Crystal & Space group & System & Method & Remark & Result & measured \\
\hline
ordered Si0.25Ge0.75 & P-4m2 & - & DFT (PBEsol) & - & formation energy per atom 0.01 eV atom⁻¹ & - \\
SnC & Cm & - & r2SCAN meta-GGA & doubtful & density of states within about 0.2 eV of the Fermi energy 0.315 states/eV per atom & - \\
SiZrO4 & I-4m2 & - & DFT (PBE) & without LO-TO splitting & highest phonon wavenumber at q = 0 (without LO–TO splitting) 759 cm⁻¹ & SiZrO4 (zircon, tetragonal, I41/amd): highest zone-centre phonon 1008 cm⁻¹ (Raman spectroscopy) \\
InI & - & 2D sheet, +0.8% equibiaxial in-plane strain & DFT (PBEsol) & - & average electron effective mass 0.21 m_e & - \\
LaCrGe3 & P6_3/mmc & -1.5% (10-10) biaxial strain & PET-OMat-S (machine-learned potential) & - & strain-induced change in total energy 5.183 meV/atom; average of the two in-plane principal stresses (tension taken as positive) -2.957 GPa & - \\
Ru4Ir3 & P3m1 & at 6 GPa & DFT (PBEsol) & - & relative volume variation -1.559 % & - \\
RuCo2NiSi4 & R-3m & uniaxially strained by -2.4% along [11-20] & DFT (PBE) & - & calculated bandgap energy 0.00 eV & - \\
cubic SrHfO3 & - & - & PET-MAD-S 1.6+D3(BJ) (machine-learned potential) & - & total-energy difference E − E_Pnma 44.83 meV/atom & - \\
Ta2NbW2C5 & R-3m & - & DFT (PBEsol) & - & calculated bandgap energy 0.00 eV & - \\
Ca2OsGaO6 & Fm-3m & - & r2SCAN+D3(BJ) & not the ground state & largest single-site spin moment (m_max) 1.343 μ_B & - \\
Ti2Ta3N5 & R-3m & under 20 GPa pressure & r2SCAN+SOC & - & density of states within about 0.2 eV of the Fermi energy 0.404 states/eV per atom & - \\
YAl3N4 & Cmmm & -1.5% (001) biaxial strain & DFT (PBE) & - & lowest optical phonon frequency at Γ (imaginary shown as negative) 154.2 cm⁻¹; orientationally averaged electronic relative permittivity ε_r,∞ 6.831 & - \\